Calculated properties

* Pb1 Se1 Sn1 Te1 (C2/m): rSCAN (remark: doubtful: it includes the strain energy of another functional's geometry) formation enthalpy -0.43 eV atom⁻¹
* Ag2CdI4 (I-42m), +2.4% biaxial strain in the (100) plane: GFN1-xTB (tight binding) (remark: without LO-TO splitting) highest optical phonon frequency at Γ 154 cm⁻¹
* delafossite LaCuO2 (R-3m), +3% uniaxial strain along [11-20]: GGA-PBEsol atomic volume 17.9 A^3/atom; vs observed: unstrained LaCuO2 (R-3m): volume 18.10 Å³/atom (diffraction)
* C1 Ca2 Cl2 N2 (C2/m): N12 static dielectric constant κ 8.5
* Ca1 Cl1 Cs1 I3 Rb1 (Imm2): HSE calculated band-gap energy 4.99 eV
* NbWSiC3 (P3m1): HSE (remark: without LO-TO splitting) highest optical phonon frequency at Γ 764 cm⁻¹
* Rb1 Te1 (Pbam): DFT-LDA formation enthalpy -0.94 eV atom⁻¹
* Zr2NbVN4 (P3m1): DFT-LDA formation enthalpy -1.69 eV atom⁻¹
* Rb2HgSiSe4 (I-42m): r²SCAN (remark: doubtful) CBM effective mass 0.36 m0
* Ga2 In1 N4 Sc1 (C2/m): PET-OMat-S (machine-learned potential) formation enthalpy -0.39 eV atom⁻¹
* spinel MgV2O4, +0.8% uniaxial strain along [001]: GGA-PBEsol (remark: not the ground state) density of electronic states g(E) within roughly 0.4 eV on either side of the Fermi level 0.646 states/eV per atom, spin polarization around the Fermi energy 73.29 %, largest on-site spin moment 1.507 Bohr magnetons, ΔE vs. the undeformed cell 0.202 meV per atom, uniaxial stress (tension positive) 0.698 GPa; vs observed: MgV2O4 (Fd-3m): ordered moment 0.47 μB (for V, the component along c, at a low temperature, by neutron diffraction, on a single crystal)
* CdGe2Sn3Se6 (C2/m): HSE calculated band-gap energy 0.00 eV
* Mg3ZnO4 (P-6m2), +1% uniaxial strain along [11-20]: HSE calculated band-gap energy 4.11 eV
* Au1 Co1 Pd2 (P4/mmm): MN15-L calculated band-gap energy 0.00 eV
* CaPtSiN (P4/nmm): HSE (remark: without LO-TO splitting) highest optical phonon frequency at Γ 1037 cm⁻¹
* Al1 Co1 Ir1 Ta1 (P4mm): GGA-PBEsol formation enthalpy -0.60 eV atom⁻¹
* C1 N2 Nb2 V1 (Amm2): r²SCAN room-temperature resistivity 32.5 μΩ-cm
* Ga1 In3 Se4 (R3m), +3% biaxial strain in the (0001) plane, other dimensions held: GW (G0W0@r2SCAN) calculated band-gap energy 0.75 eV
* VP2 (C2/m): MACE-MPA-0 (machine-learned potential) formation enthalpy -0.62 eV atom⁻¹
* Hg4 Mg2 S1 Se5 (Cm), +0.75% biaxial strain in the (100) plane: r²SCAN lowest zone-center optical phonon frequency (negative if imaginary) 22.44 cm⁻¹
* S3 Se1 Sn1 V1 (P3m1): rVV10 (remark: doubtful: the cell is unstable against strain in DFT) elastic stiffness constant C11 70.28 GPa, elastic stiffness constant C12 40.12 GPa, elastic stiffness constant C13 11.17 GPa, elastic stiffness constant C33 34.88 GPa, elastic stiffness constant C44 -98.04 GPa
* Mo8 Ta1 (I4/mmm): HSE12 atomic volume 15.6 A^3/atom
* In3 Se2 (C2/m): HISS density of electronic states g(E) within roughly 0.4 eV on either side of the Fermi level 0.172 states/eV per atom
* BaCdAu2Zn (F222): r²SCAN (remark: doubtful) density of electronic states g(E) within roughly 0.4 eV on either side of the Fermi level 0.460 states/eV per atom